## antifluorite Rb2S (Fm-3m, No. 225)
LAK results
formation energy: -1.24 eV/atom
expt.: formation enthalpy = -361 kJ/mol (298 K)

## hexagonal NbSi2
BEEF-vdW results
magnetic moment: 0.00 μB/atom

## zinc-blende CuCl (F-43m)
HSE06 hybrid DFT results
lattice constant a: 5.447 Å
expt.: a = 5.41 Å (cF8)

## Zr2Ga (I4/mcm, No. 140)
DFT-LDA results
formation energy: -0.51 eV/atom
expt.: formation enthalpy = -0.553 eV per atom (give or take 0.022, by direct synthesis calorimetry)